DFT results

Within HSE06, Cd substituting for Ga in SC16 GaAs (space group Pa-3) (1 in 16) is found to have a calculated energy of the lowest unoccupied state relative to the highest occupied state of 0.000 eV. Ti6Sn2O (space group P-3m1) was studied in PBEsol, where its electronic DOS in a window of about ±0.4 eV centered on the Fermi energy equals 1.025 states/eV per atom. The (11-20) surface of TiVC2 (space group P63/mmc) (6.0 Å film) was studied in HSEsol, where its vacuum work function equals 3.8 eV. Within r2SCAN, a Sn_Mg center in hcp magnesium metal (substitution level 1/36) (remark: doubtful) is found to have an energy of substitution of -0.4 eV. Within MACE-MPA-0 (machine-learned potential), Ru2Ni3Al5 (space group Cmmm) is found to have a polycrystalline shear modulus in the Voigt-Reuss-Hill approximation of 90.53 GPa, a Young's modulus E in the Hill approximation of 233.2 GPa, a Hill-averaged Poisson ratio of 0.288, a v_L (polycrystal) of 6.726 km s⁻¹, a transverse acoustic velocity v_T in polycrystalline form of 3.671 km s⁻¹ and a Debye temperature Θ_D from the average sound velocity of 522.7 K. a Pb4SnS5(110) slab (space group I4/m) (film 19.7 angstroms in thickness) was studied in WC, where its VBM depth below vacuum equals 4.0 eV. The (010) surface of ZrMoSi (space group Pnma) (7.0 Å film) was studied in r2SCAN, where its mean nearest-neighbour (NN) spacing equals 2.574 Å, its geometric slab thickness excluding atomic radii equals 5.525 Å and its shortest interatomic distance equals 2.501 Å. Within r²SCANh, Ba3Bi2 (space group P-3m1) is found to have a calculated band gap E_g of 0.7 eV. a Ta2CoSi2(100) slab (space group C2/m) (film 4.2 angstroms in thickness) was studied in HSE06, where its vacuum work function equals 4.4 eV. Within HSE06, a Cd_Al center (12-fold site) in ZrCu4Al8 (space group C2/m) (substitution level 1/16) (remark: doubtful: it includes the strain energy of another functional's geometry) is found to have an energy of substitution of 0.5 eV. In substituting for Al (site 3 of 5) in TiAl3 (space group I4/mmm) (8.33% In) was studied in AM05, where its electronic DOS in a window of about ±0.4 eV centered on the Fermi energy equals 0.399 states/eV per atom. Within HSEsol, the (11-20) surface of LaCrAs2 (space group R-3m) (8.0 Å film) is found to have a magnetic moment of 0.8 Bohr magnetons per atom. Zn substituting for In in Hf5NbIn2 (space group C2/m) (1 in 8) was studied in HSE06 (remark: doubtful: it includes the strain energy of another functional's geometry), where its energy of substitution equals 0.4 eV. Sn2Si5C (space group I-4) was studied in PET-MAD-S 1.6 (machine-learned potential), where its average volume per atom equals 20 Å^3/atom. A Zn_Ga center (next to 4 P) in In5Ga2P5As2 (space group Cm) (substitution level 1/6) was studied in r²SCAN+D3(BJ) (remark: doubtful), where its energy of substitution equals 0.9 eV. Within OFR2, LaLuO3 (space group Pnma) is found to have a calculated largest E_g near the Fermi energy of 4.141 eV and a calculated energy of the lowest unoccupied state relative to the highest occupied state of 4.141 eV. In experiments on LaLuO3 (Pnma), the optical gap is 5.6 eV (at an unstated temperature, on a single crystal).